DFT results

## GaAlN2 (P3m1)
GW (G0W0@PBE) results
calculated smallest direct gap: 4.039 eV

## B2NP (Cm), +2.4% uniaxial strain along [001]
PBE+D3(BJ) results
lattice constant a: 5.730 Å
lattice constant b: 2.743 Å
lattice constant c: 5.075 Å
density: 2.857 g/cm³
mean distance to the nearest neighbour: 1.618 Å
shortest distance from N to its first shell of neighbours: 1.513 Å

## wolframite-type scandium niobate (P2/c)
PBEsol results
calculated band gap: 3.5 eV
experiment: optical gap 4.8 eV (from a fit with excitons, not a Tauc plot, at room temperature, by diffuse reflectance, on a powder)

## Ge2SeTe, sheet, +3% biaxial strain in its plane
rev-vdW-DF2 results
electron effective mass: 0.26 electron masses